With r2SCAN, we obtain for Br substituting for Se in Ag2InGaSe2Te2 (C2) (1 in 8) a computed width of the largest electronic gap close to EF of 0.564 eV and a computed electronic gap between occupied and empty levels of 0.000 eV. Calculations on a neutral missing O atom (site 1 of 8) in ordered Mg0.625Zn0.375O (P3m1, #156) (48-atom simulation cell) with PBEsol yield a computed width of the largest electronic gap close to EF of 1.393 eV and a computed electronic gap between occupied and empty levels of 1.393 eV. Calculations on Sn substituting for Ni in La2CoNiO6 (R-3, #148) (1 in every 4 substituted) with r2SCAN yield a computed width of the largest electronic gap close to EF of 0.406 eV and a computed electronic gap between occupied and empty levels of 0.000 eV. Calculations on Se substituting for S (site 4 of 4) in PbZnS2 (P3m1) (1 in 16) with HSE06+D3(BJ) yield a computed width of the largest electronic gap close to EF of 0.884 eV and a computed electronic gap between occupied and empty levels of 0.884 eV. With HSE06, we obtain for Cl substituting for S in stannite-type CZGeS (3.12% Cl doping) a computed width of the largest electronic gap close to EF of 0.944 eV, a computed electronic gap between occupied and empty levels of 0.944 eV, a total spin moment ms of the cell of 1 Bohr magnetons and a max. atomic spin moment ms of 0.229 Bohr magnetons. Measurements on undoped Cu2ZnGeS4 (stannite, I-42m) find a band gap of 2.25 eV (300 K, direct). Calculations on a neutral In-on-Tl antisite (site 2 of 2) in Tl3In2I5 (C2/m) (30-atom cell) with PBEsol yield a computed width of the largest electronic gap close to EF of 1.229 eV and a computed electronic gap between occupied and empty levels of 1.229 eV. With r2SCANh, we obtain for a neutral S vacancy (next to 2 Cd, 1 Mg and 1 Zn) in MgCdZnS3 (Cm) (36-atom cell) a computed width of the largest electronic gap close to EF of 2.964 eV and a computed electronic gap between occupied and empty levels of 2.964 eV. With r2SCAN+D3(BJ), we obtain for In2CdGa5Se6S2 (R3m, #160) (dopants on nearby sites) a computed width of the largest electronic gap close to EF of 0.996 eV and a computed electronic gap between occupied and empty levels of 0.996 eV. Calculations on a neutral Cl interstitial in Na3InCl6 (R3) (30-atom cell) with TASK (remark: doubtful) yield a computed width of the largest electronic gap close to EF of 3.685 eV. With HSE06, we obtain for Zn substituting for Cd (3-fold site) in KCd4P3 (R-3m, #166) (1 in every 16 substituted) a computed width of the largest electronic gap close to EF of 0.764 eV and a computed electronic gap between occupied and empty levels of 0.764 eV. Calculations on a two-dimensional crystal of CoAlCl6 with HISS yield a computed width of the largest electronic gap close to EF of 4.255 eV and a computed electronic gap between occupied and empty levels of 4.255 eV. Calculations on Ga substituting for In (next to 2 S) in Ba5In4S7Te4 (Imm2, #44) (1 in every 8 substituted) with AM05 yield a computed width of the largest electronic gap close to EF of 1.208 eV and a computed electronic gap between occupied and empty levels of 1.208 eV. As measured, undoped Ba5In4S7Te4 (Imm2) has a band gap of 2.13 eV (optical absorption edge). With HSE06, we obtain for a neutral missing P atom in Cs3Ag3P2 (R-3m, #166) (32-atom simulation cell) a computed width of the largest electronic gap close to EF of 1.534 eV and a computed electronic gap between occupied and empty levels of 0.000 eV. Calculations on Rb2ZrBr6 (I4/m, #87) with GW (G0W0@r2SCAN) yield a computed width of the largest electronic gap close to EF of 5.083 eV and a computed electronic gap between occupied and empty levels of 5.083 eV. With HSE06, we obtain for RbAgSiF6 (P312) a computed width of the largest electronic gap close to EF of 5.372 eV and a computed electronic gap between occupied and empty levels of 5.372 eV. Calculations on Y substituting for In in orthorhombic LaInO3 (Pnma) (1 in 8) with optB86b-vdW yield a computed width of the largest electronic gap close to EF of 3.196 eV and a computed electronic gap between occupied and empty levels of 3.196 eV. With r2SCAN0, we obtain for Ti substituting for Al (site 1 of 2) in InAl2As3 (Cc) (1 in 12) (remark: doubtful) a computed width of the largest electronic gap close to EF of 2.854 eV. With PBEsol, we obtain for HgZn5Se2Te4 (P3, #143) a computed width of the largest electronic gap close to EF of 0.444 eV and a computed electronic gap between occupied and empty levels of 0.444 eV. Calculations on Sb substituting for S (site 5 of 5) in W2Mo2S5Se3 (Cm) (10% Sb) with r2SCAN+D3(BJ) (remark: doubtful: the moment doesn't fit the electron count, so bands are partly filled on this k-mesh) yield a computed width of the largest electronic gap close to EF of 0.853 eV and a computed electronic gap between occupied and empty levels of 0.000 eV. Calculations on Ge4Si3 (Cm, #8) with DD-RSH-CAM yield a computed width of the largest electronic gap close to EF of 0.981 eV and a computed electronic gap between occupied and empty levels of 0.981 eV. Calculations on a neutral missing Ga atom (site 4 of 5) in a sheet of InGa5TeSe5 (36-atom simulation cell) with HISS yield a computed width of the largest electronic gap close to EF of 1.982 eV, a total spin moment ms of the cell of 1 Bohr magnetons and a max. atomic spin moment ms of 0.361 Bohr magnetons. With HSE06, we obtain for the neutral Ge self-interstitial in Ba9Ge4O (C2/m, #12) (28-atom simulation cell) a computed width of the largest electronic gap close to EF of 0.325 eV and a computed electronic gap between occupied and empty levels of 0.028 eV. With PBEsol0, we obtain for Se substituting for I in CsH2SI (P21/m, #11) (1 in every 6 substituted) a computed width of the largest electronic gap close to EF of 2.400 eV, a computed electronic gap between occupied and empty levels of 2.252 eV, a total spin moment ms of the cell of 1 Bohr magnetons and a max. atomic spin moment ms of 0.514 Bohr magnetons. Calculations on Mo substituting for Mg in ilmenite-type MgGeO3 (R-3) (1 in 8) with HSE06 yield a computed width of the largest electronic gap close to EF of 3.957 eV, a computed electronic gap between occupied and empty levels of 0.198 eV, a total spin moment ms of the cell of 2 Bohr magnetons and a max. atomic spin moment ms of 1.673 Bohr magnetons. Experimentally, undoped MgGeO3 (Pbca) has an optical gap of 5.68 eV (polycrystal, 295 K, diffuse reflectance).